DFT results

compound, space group, system, method, result, expt.
IrIn5, I4/mcm, -, "a learned potential, harmonic, on a structure that the potential relaxed and DFT didn't", "MLIP-predicted lowest ω_opt(Γ) (< 0 if imaginary) 49 1/cm; highest Γ-point phonon frequency without LO-TO splitting (machine-learning potential) 222 1/cm; lowest phonon frequency at cell-doubling wavevectors from a machine-learning potential (negative if imaginary) 30 1/cm; imaginary soft-mode frequency from an ML potential (most negative value, 0 if none) 0 1/cm; MLIP maximum phonon frequency 227 1/cm; ⟨ωph⟩ (ML potential) 105 1/cm", -
fcc Sm, -, -, r²SCAN, cell volume per atom 33.9 Å3/atom, Sm (P63/mmc): volume = 33.79 Å³/atom (diffraction)
LuOBr, P4/nmm, -, rev-vdW-DF2, net magnetization 0.00 μB/atom, -
ZnIn2GeN4, Pmn21, "temperature: 600, bands: hse06, carriers: electrons, doping: 19", "AMSET without the carriers' screening of phonons (r²SCAN's bands fitted to HSE06's, with spin-orbit coupling)", "Seebeck coefficient calculated with AMSET at 600 K and an electron concentration of 10¹⁹ cm⁻³ -145 μV K⁻¹; n-type PF_max at 600 K calculated with AMSET 4.3 μW/(cm K²); peak n-type thermoelectric power factor S²σ at 600 K along the most favorable axis, from AMSET 4.4 μW/(cm K²); AMSET n-type PF_best/PF_worst at 600 K and the optimal doping for the best axis 1.0; ZT at optimal n-type doping (T = 600 K, assumed κL) 0.21", -